Computed values

crystal, space group, case, theory, remark, result, measured
Al3GaSbAs3, P3m1, +2.4% biaxial strain parallel to (0001), SCAN0, -, theoretical direct band gap 1.283 eV, -
C4H6O2, P21/c, at 1.5 GPa, GW (G0W0 from PBE), -, theoretical direct band gap 8.431 eV, -
ordered Cd0.25Zn0.75O, R-3m, -, LDA (VWN), -, theoretical direct band gap 0.331 eV, "Cd0.25Zn0.75O (alloy, P63mc): band gap 2.46 eV (film, near-band-edge luminescence)"
TiCuInCl6, P312, -1.5% biaxial strain parallel to (0001), HSE, -, theoretical direct band gap 1.523 eV, -
ZrK3NaSe2S2, Cmm2, -, HSE, -, theoretical direct band gap 3.424 eV; 50th-percentile optical transition energy 6.454 eV, -
In2Ca3O6, I4/mmm, pressure: 6 GPa, HSE, -, theoretical direct band gap 3.524 eV; 50th-percentile optical transition energy 9.244 eV, -
t-HfO2, -, -, r²SCAN, -, theoretical direct band gap 5.374 eV, HfO2 (phase not stated): smallest direct gap 5.9 eV
Cd3GeO4, P1, -, MS2, -, theoretical direct band gap 1.424 eV, -
TiAlLiSe4, I-4, -, CAM-B3LYP, -, theoretical direct band gap 5.510 eV; 50th-percentile optical transition energy 9.140 eV, -
RuN3O3Br, P6_3mc, -, optB86b-vdW+U, -, theoretical direct band gap 1.118 eV, -
ZnMgPb2S4, Pm, same cell size and shape as Pb2MgZnSe4, DSH, "doubtful: a control may not isolate what it is meant to, or may not be quite as described", theoretical direct band gap 3.539 eV, -
AgH4WNTe4, I-4, -, DD-RSH-CAM, -, theoretical direct band gap 1.374 eV; 50th-percentile optical transition energy 2.980 eV, -
TaAlBa2O6, Fm-3m, -, HSE, -, theoretical direct band gap 5.192 eV, -
Sn3GeO8, Pmmm, +1% biaxial strain in the (010) plane, GGA-PBEsol, -, theoretical direct band gap 0.535 eV, -
Ba2NaO6At, Fm-3m, "ε_[001] = -2.4%, uniaxial", HSE, -, theoretical direct band gap 2.910 eV; strain energy per atom 3.970 meV atom⁻¹; uniaxial normal stress (compression negative) -3.428 GPa, -
GaIn5P6, P3m1, -, HSE06@PBE, -, theoretical direct band gap 1.158 eV, -
Sn8TeSe7, Cm, -, HSE, -, theoretical direct band gap 1.349 eV, -
BeZn3Se4, I-42m, -, DD-r2SCANH, -, theoretical direct band gap 3.401 eV, -
Hf2Pt2GaBi, P-4m2, -, QSGW, -, theoretical direct band gap 0.836 eV, -
BiSeBr, P63mc, -, HSE06+D3, -, theoretical direct band gap 2.038 eV; isotropic shear modulus μ (Hill approximation) 9.57 GPa; Young's modulus (Voigt–Reuss–Hill average) 23.90 GPa; c11 54.33 GPa; c12 17.85 GPa; c13 6.05 GPa, "BiSeBr (Pnma): smallest direct gap 1.54 eV (film, room-temperature photoluminescence peak)"
TlLaSeTe, R3m, -, WC, -, theoretical direct band gap 1.992 eV, -
ordered Ta1.5Nb0.5O5, Cm, +1.6% biaxial strain parallel to (001), evGW@r2SCAN, -, theoretical direct band gap 3.623 eV, -
Al2ZnO4 spinel, Fd-3m, +3.6% biaxial strain parallel to (111), mTASK, -, theoretical direct band gap 5.338 eV, -
IrN2, P21/c, +1% uniaxial strain along [010], GGA-PBEsol, -, theoretical direct band gap 0.962 eV, -